First-principles data

| Formula | Symmetry | System | Method | Remark | Theoretical band gap [eV] | expt. |
|---|---|---|---|---|---|---|
| In3Se2S | Cm, #8 | - | PBE0@PBE | - | 1.8 | - |
| PbSnO2 | P2_1/m, #11 | - | DFT (LDA) | - | 0.5 | - |
| zinc blende ZnO | - | (110) facet, slab thickness = 6.5 Å | DFT (PBE) | - | 1.3 | bulk ZnO (zinc blende, F-43m): band gap 3.27 eV |
| antiferrodistortive strontium titanium trioxide | - | - | PBEsol+U | - | 2.3 | band gap 3.22 eV (perovskite, single crystal, 8 K, photoluminescence) |
| WSSe | R3m, #160 | - | DFT (r2SCAN) | - | 0.9 | WSSe (R3m): optical gap 1.84 eV (film, 1 layer, photoluminescence band centre) |
| NbMoCr2N2 | P4mm, #99 | (110) facet, slab thickness = 6.4 Å | DFT (LDA) | doubtful | 0.0 | - |
| SnSi3 | R3m | - | HSE06@PBE | - | 0.7 | - |
| ordered AlP0.25Sb0.25As0.5 | I-4, #82 | - | GW (G0W0 from PBE) | - | 1.7 | - |
| MnPS3 | C2/m | - | hybrid DFT (HSE06) | not the ground state | 1.8 | optical gap 3.0 eV (monoclinic) |
| HP3-silicon(IV) sulfide | - | (110) facet, slab thickness = 13.3 Å | PBE+D3(BJ) | - | 2.4 | - |
| WMo2 | Fmmm, #69 | - | WC | - | 0.0 | - |
| Zn6SeSTe4 | C222, #21 | - | HSE06@PBE | - | 1.8 | - |
| ordered TiSi0.5Ge0.5 | C2/m, #12 | - | r²SCAN+SOC | - | 0.0 | - |
| LiPt | - | (11-20) film, about 8 Å thick, with In for the outermost Li | DFT (PBEsol) | - | 0.0 | - |
| Ag2CuIn | P3m1 | (11-20) surface, 8.9 Å film | DFT (PBE) | - | 0.0 | - |
| RhCuAl2 | P4/mmm, #123 | (110) facet, slab thickness = 8.4 Å | rVV10 | - | 0.0 | - |
| KF | Fm-3m | - | DFT (PBEsol) | - | 6.2 | band gap 10.7 eV (rocksalt) |
| zinc(II) chloride | R-3m, #166 | nanosheet, 1-layer | RPBE+D3+U | - | 5.1 | - |
| palmierite-type Ba3Nb2O8 | R-3m, #166 | - | HSE06@PBE | - | 6.2 | - |
| ordered MoS1.5Se0.5 | Pmn2_1, #31 | nanosheet, 1-layer | DFT (LDA) | - | 1.7 | MoS1.5Se0.5 (alloy, P63/mmc): optical gap 1.79 eV (1 layer, photoluminescence) |
| ZnCuRh4O8 | F-43m, #216 | - | DFT (PBE) | - | 0.0 | - |
| ordered Sn0.5Si0.5O2 | Cmmm, #65 | (010) facet, slab thickness = 13.0 Å | GLLB-SC | - | 3.5 | - |
| ordered W0.75Mo0.25Te2 | Pm, #6 | - | HSEsol | - | 0.0 | - |
| ordered WVS2.5Te1.5 | Cm, #8 | - | PBE+D3(BJ) | - | 0.0 | - |